- HfZr3O8 (Amm2): PBEsol ε_s 52.0
- alpha-quartz GeO2 (P3121): PBEsol ε_s 6.4 [observed: GeO2 (P42/mnm): static permittivity = 14.5 (single crystal, in the basal plane, infrared reflectance)]
- defect chalcopyrite cadmium gallium selenide: PBEsol ε_s 11.0 [observed: static permittivity = 9.7 (in the basal plane)]
- scandium aluminate (R3c, no. 161): PBEsol ε_s 15.2
- scheelite-type yttrium orthovanadate: PBEsol ε_s 16.4 [observed: YVO4 (I41/amd): static permittivity = 9.9 (polycrystal, microwave dielectric measurement)]
- InGa2AlO6 (R3, no. 146): PBEsol ε_s 14.0
- CsCl (Pm-3m): PBE ε_s 10.1 [observed: static permittivity = 6.95]
- Hf3TiO8 (I-42m): PBEsol ε_s 46.6
- LiCa2Mg2B3N6 (Fmmm): r2SCAN ε_s 16.6
- KNa5Au2O2 (I4/mmm, no. 139): PBEsol (remark: doubtful) ε_s 11.9
- Ba4Cl3F5 (Pm, no. 6): PBEsol ε_s 11.1
- Na6CdBr8 (Fm-3m): PBEsol ε_s 6.4
- Cs2BrCl (P4/mmm, no. 123): PBEsol ε_s 9.1
- AlGa3P4 (P-43m, no. 215): PBE ε_s 12.2
- PbSb2O6-type SrSb2O6 (P-31m): PBEsol ε_s 9.2
- Y2VPO8 (I-4m2): PBEsol ε_s 10.4